Computed values

In the lab, undoped SnO (P4/nmm) shows a band gap of 0.7 eV (indirect, optical absorption). N on the O site (site 2 of 2) in SnO in P2_12_12_1 (1/16 substitution) was studied in DFT-HSE06, where its calculated largest eigenvalue gap in the neighborhood of the Fermi level equals 0.234 eV and its calculated energy gap between occupied and unoccupied states equals 0.000 eV.
A neutral Ba antisite on the Zr site in BaZrSiO5 in C2/c (32-atom host supercell) was studied in BEEF-vdW, where its calculated largest eigenvalue gap in the neighborhood of the Fermi level equals 3.437 eV and its calculated energy gap between occupied and unoccupied states equals 0.382 eV.
Within N12, Ga2AlAs3 in R3 is found to have a calculated largest eigenvalue gap in the neighborhood of the Fermi level of 0.676 eV and a calculated energy gap between occupied and unoccupied states of 0.676 eV.
Within MVS, Pb substituting for Ag in AgC4N3 in Ima2 (1 in 4) is found to have a calculated largest eigenvalue gap in the neighborhood of the Fermi level of 2.434 eV and a calculated energy gap between occupied and unoccupied states of 0.850 eV.
Within DFT-HSE06, KScIn2Br6 in R3 is found to have a calculated largest eigenvalue gap in the neighborhood of the Fermi level of 3.288 eV and a calculated energy gap between occupied and unoccupied states of 3.288 eV.
La on the Ba site in BaCuSi2P3 in P2_1/m (1/6 substitution) was studied in DFT-HSE06, where its calculated largest eigenvalue gap in the neighborhood of the Fermi level equals 0.731 eV and its calculated energy gap between occupied and unoccupied states equals 0.000 eV.
A neutral vacancy on the H sublattice in LiHSe in Cc (72-atom host supercell) was studied in DFT-HSE06, where its calculated largest eigenvalue gap in the neighborhood of the Fermi level equals 2.634 eV, its calculated energy gap between occupied and unoccupied states equals 1.185 eV, its net magnetic moment of the simulation cell (spin only) equals 1 Bohr magnetons and its highest spin moment of any atom equals 0.569 Bohr magnetons.
Experimentally, undoped ZnTiO3 (R-3) has a band gap of 3.1 eV. Within DFT-HSE06, C on the O site in ilmenite-type ZnTiO3 in R-3 (1/24 substitution) is found to have a calculated largest eigenvalue gap in the neighborhood of the Fermi level of 2.039 eV, a calculated energy gap between occupied and unoccupied states of 2.039 eV, a net magnetic moment of the simulation cell (spin only) of 2 Bohr magnetons and a highest spin moment of any atom of 1.027 Bohr magnetons.
Within GW (G₀W₀@r2SCAN), S on the O site (4-fold site) in MgCuVO4 in Cmcm (1/16 substitution) is found to have a calculated largest eigenvalue gap in the neighborhood of the Fermi level of 2.407 eV and a calculated energy gap between occupied and unoccupied states of 2.407 eV.
Within evGW@r2SCAN, Cu2ZnSnS4 in P-42c is found to have a calculated largest eigenvalue gap in the neighborhood of the Fermi level of 0.591 eV and a calculated energy gap between occupied and unoccupied states of 0.591 eV.
Zn8CS7 in Cm (close pair) was studied in DFT-r2SCAN, where its calculated largest eigenvalue gap in the neighborhood of the Fermi level equals 2.339 eV and its calculated energy gap between occupied and unoccupied states equals 0.000 eV.
Within N12-SX, In5Al2N2P5 in Imm2 is found to have a calculated largest eigenvalue gap in the neighborhood of the Fermi level of 0.667 eV and a calculated energy gap between occupied and unoccupied states of 0.667 eV.
Within DFT-r2SCAN, W on the Nb site in NbGaF6 in P312 (1/6 substitution) is found to have a calculated largest eigenvalue gap in the neighborhood of the Fermi level of 2.599 eV and a calculated energy gap between occupied and unoccupied states of 0.000 eV.
As measured, undoped Cu2Nb8O21 (C2/m) has a band gap of 1.65 eV (powder, UV-vis diffuse reflectance). Within DD-RSH-CAM, Ge on the O site (site 3 of 8) in Cu2Nb8O21 in C2/m (1/21 substitution) is found to have a calculated largest eigenvalue gap in the neighborhood of the Fermi level of 1.606 eV and a calculated energy gap between occupied and unoccupied states of 1.606 eV.
A neutral vacancy on the O sublattice in Ac2MnO2Se2 in P-1 (28-atom host supercell) was studied in DFT-HSE06, where its calculated largest eigenvalue gap in the neighborhood of the Fermi level equals 1.310 eV, its calculated energy gap between occupied and unoccupied states equals 1.047 eV, its net magnetic moment of the simulation cell (spin only) equals 0.000 Bohr magnetons and its highest spin moment of any atom equals 4.326 Bohr magnetons.
Si on the Ge site in Ge2N2O in Cmc2_1 (1/16 substitution) was studied in DFT-HSE06, where its calculated largest eigenvalue gap in the neighborhood of the Fermi level equals 4.595 eV and its calculated energy gap between occupied and unoccupied states equals 4.595 eV.
Within DFT-r2SCAN, neutral F in an interstitial position in Y4Se5Te in C2/m (30-atom host supercell) is found to have a calculated largest eigenvalue gap in the neighborhood of the Fermi level of 0.973 eV and a calculated energy gap between occupied and unoccupied states of 0.000 eV.
As on the P site (site 1 of 2) in P2WO8 in C2/m (12.5% As substitution) was studied in optB88-vdW, where its calculated largest eigenvalue gap in the neighborhood of the Fermi level equals 2.038 eV and its calculated energy gap between occupied and unoccupied states equals 2.038 eV.
A neutral vacancy on the F sublattice (site 2 of 5) in BaAgF5 in P-1 (28-atom host supercell) was studied in DFT-HSE06, where its calculated largest eigenvalue gap in the neighborhood of the Fermi level equals 3.726 eV, its calculated energy gap between occupied and unoccupied states equals 2.277 eV, its net magnetic moment of the simulation cell (spin only) equals 1 Bohr magnetons and its highest spin moment of any atom equals 0.591 Bohr magnetons.
Within HISS, Bi substituting for Mn in TlCuMnSe2 in I-4m2 (1 in 5) (remark: not the ground state) is found to have a calculated largest eigenvalue gap in the neighborhood of the Fermi level of 1.010 eV, a calculated energy gap between occupied and unoccupied states of 1.010 eV, a net magnetic moment of the simulation cell (spin only) of 19 Bohr magnetons and a highest spin moment of any atom of 4.524 Bohr magnetons.
ZrSnS3Se in P3m1 was studied in RS-DDH, where its calculated largest eigenvalue gap in the neighborhood of the Fermi level equals 1.181 eV and its calculated energy gap between occupied and unoccupied states equals 1.181 eV.
As substituting for O (site 6 of 6) in Sr4Hf3ZrO12 in P-1 (1 in 24) was studied in DFT-r2SCAN, where its calculated largest eigenvalue gap in the neighborhood of the Fermi level equals 2.102 eV and its calculated energy gap between occupied and unoccupied states equals 0.765 eV.
When undoped MgTiO3 (geikielite, R-3) is measured, the band gap is 3.7 eV. Ge on the Mg site in lithium niobate-type MgTiO3 (1/8 substitution) was studied in TM (remark: doubtful), where its calculated largest eigenvalue gap in the neighborhood of the Fermi level equals 1.884 eV.
Cs3MnO3 in P1 was studied in HISS, where its calculated largest eigenvalue gap in the neighborhood of the Fermi level equals 3.883 eV, its calculated energy gap between occupied and unoccupied states equals 3.883 eV and its highest spin moment of any atom equals 3.322 Bohr magnetons.